intermetallic TiRhCoAl(110) in P4mm (6.4 Å thin film) was studied in DFT-PBE, where its vacuum work function equals 4.65 eV. Within DFT-PBE, BiSbSeTe₂(010) in Cm (8.5 Å thin film) is found to have a conduction band minimum below the vacuum level of 4.29 eV. An ultrathin sheet of 2H β-GaSe (layer number N = 1) was studied in DFT (LDA), where its computed VBM–CBM gap equals 2.15 eV. In the lab, GaSe (P63/mmc) shows a band gap of 3.5 eV (film, doped, 1 layer, 77 K, scanning tunnelling spectroscopy). Within DFT-PBE, an ultrathin sheet of gallium sulfide (GaS) is found to have an ionisation energy of 6.27 eV. The (111) surface of Al in Fm-3m (16.3 Å film) was studied in DFT-PBE, where its vacuum work function equals 4.06 eV. Measurements on it find a work function of 4.25 eV (fcc, (111) face). ordered Sc₀.₆Al₀.₄N in C2/m was studied in SevenNet-0 (machine-learned potential), where its G_Hill equals 129.4 GPa, its Young's modulus (Voigt–Reuss–Hill average) equals 330.6 GPa, its highest Gamma-point phonon wavenumber of the calculated cell equals 632.0 cm-1, its polycrystalline Poisson's ratio ν (Hill average) equals 0.277, its longitudinal wave speed cL in a polycrystal equals 10.09 km/s and its isotropic aggregate VS equals 5.598 km/s. Within PBE+D3(BJ), a neutral Si vacancy in Li4Mg2SiSn in Cmm2 (32-atom cell, from the pure elements) (remark: doubtful: it includes the strain energy of another functional's geometry) is found to have an energy of formation of 1.79 eV. chalcopyrite LiInTe₂(110) (13.8 Å thin film) was studied in HSE06@PBE, where its ionisation energy equals 6.07 eV. Within r2SCAN+SOC, neutral interstitial H in C15 TaV₂ in Fd3̄m (cell size N_atoms = 24) is found to have a mean density of states in a window of roughly ±0.4 eV centred on EF of 1.130 states/eV per atom. Within DFT-PBEsol, zirconium tantalum carbide (ZrTaC₂) in Pmm2 is found to have an a of 3.215 Å, a b of 4.534 Å and a c-axis lattice parameter of 9.659 Å. titanium vanadium oxide (TiVO₄) in Cmmm was studied in DFT (r2SCAN) (remark: doubtful: it includes the strain energy of another functional's geometry), where its formation energy from the elements equals -2.95 eV/atom. Within DFT-PBE, B33 ZrNi(001) (8.1 Å thin film) is found to have a mean distance to the closest neighbouring atom of 2.576 Å, a film thickness (nucleus to nucleus) of 5.954 Å and a separation of the closest pair of atoms of 2.566 Å. intermetallic Co₂Al(112̄0) in P3̄m1 (5.9 Å thin film) was studied in DFT-PBEsol, where its magnetic moment per atom equals 0.72 μB/atom. Within PBE+D3, an ultrathin sheet of tetragonal BiOI (number of layers: 2) is found to have a computed direct band gap of 1.906 eV. Experiment gives bulk BiOI (P4/nmm) a smallest direct gap of 1.94 eV (298 K, optical absorption). Within DFT-PBEsol, the (112̄0) facet of strontium aluminum silicide (SrAl₂Si₂) in P3̄m1 (4.2 Å thin film) is found to have a surface energy γ of 0.89 J m-2. Within LAK, ordered Sn₀.₅Ge₀.₅O₂(010) in Cmmm (6.6 Å thin film) is found to have an ionisation energy of 8.09 eV. Within DFT-PBEsol, substitutional Ge on the Sb site in a sheet of Bi₂Sb₂SeTe₅ (on 1 of 4 sublattice sites) (remark: doubtful) is found to have a substitutional energy of 0.62 eV. Within DFT-PBE, a sheet of HfPtS2Te2 (remark: doubtful) is found to have a conduction band minimum below the vacuum level of 4.49 eV. The (100) facet of indium gallium aluminum nitride (InGaAlN₃) in P2₁ (9.8 Å thin film) was studied in r2SCAN+D3(BJ) (remark: doubtful: it includes the strain energy of another functional's geometry), where its surface energy γ equals 2.25 J m-2. Within DFT-PBEsol, ordered PbS₀.₆Se₀.₄(112̄0) in R3̄m (4.2 Å thin film) is found to have a mean distance to the closest neighbouring atom of 2.732 Å, a film thickness (nucleus to nucleus) of 2.071 Å and a separation of the closest pair of atoms of 2.695 Å. Within DFT (LDA), CoAg3 in Pm-3m is found to have a highest spin moment of any atom of 1.510 Bohr magnetons. Substitutional vanadium on the Ti site in titanium tin oxide (TiSnO₄) in Cmmm (on 1 of 4 sublattice sites) was studied in DFT (r2SCAN), where its total magnetic moment per cell equals 1 Bohr magnetons and its highest spin moment of any atom equals 0.982 Bohr magnetons. Within PET-OMat-S (machine-learned potential), intermetallic TaW₃Mo in Fmm2 is found to have a lowest optical-branch frequency at the BZ center (negative for an imaginary mode) of 73.88 cm-1. As substituting for P (site 4 of 5) in Ga4AlP5 in Cm (1 in 15) was studied in DFT-PBEsol, where its substitutional energy equals 0.29 eV. Within DFT-PBE, a neutral Ti-on-Co antisite (site 2 of 2) in TiMoCo6 in P-6m2 (24-atom cell) is found to have a mean outward displacement of first-shell atoms from the defect site of 0.048 Å and a maximum host-atom displacement of 0.139 Å. Within DFT (LDA), substitutional Al on the Sn site (site 1 of 2) in ordered Sn₀.₂₅Ge₀.₇₅ in Pmn2₁ (on 1 of 8 sublattice sites) is found to have a substitutional energy of -0.02 eV. The (112̄0) facet of indium aluminum oxide (InAlO₃) in R3c (7.7 Å thin film) was studied in DFT-PBEsol, where its computed direct band gap equals 1.810 eV. Within HSE03, Hg₇Se₂Te₅ in Cm (remark: doubtful: the step to a band edge, which was taken from another method's bands, may not hold here) is found to have a computed VBM–CBM gap of 0.00 eV. Ni2Cu2N in P4/mmm was studied in DFT-PBEsol, where its highest spin moment of any atom equals 0.226 Bohr magnetons. Substitutional Hf on the Sc site in orthorhombic perovskite ScAlO₃ (x_Hf = 12.5%) was studied in DFT-PBE (remark: doubtful), where its total magnetic moment per cell equals 0.057 Bohr magnetons and its highest spin moment of any atom equals 0.137 Bohr magnetons. Within DFT-PBE, ordered NiGe₀.₅Si₀.₅(010) in P2₁/m (10.1 Å thin film) is found to have a mean density of states in a window of roughly ±0.2 eV centred on EF of 0.393 states/eV per atom. tungsten oxide (WO₂) in R3m was studied in PBE+D3(BJ), where its mean atomic volume equals 11.6 Å3/atom. When WO2 (P21/c) is measured, the volume is 11.09 Å³/atom (diffraction).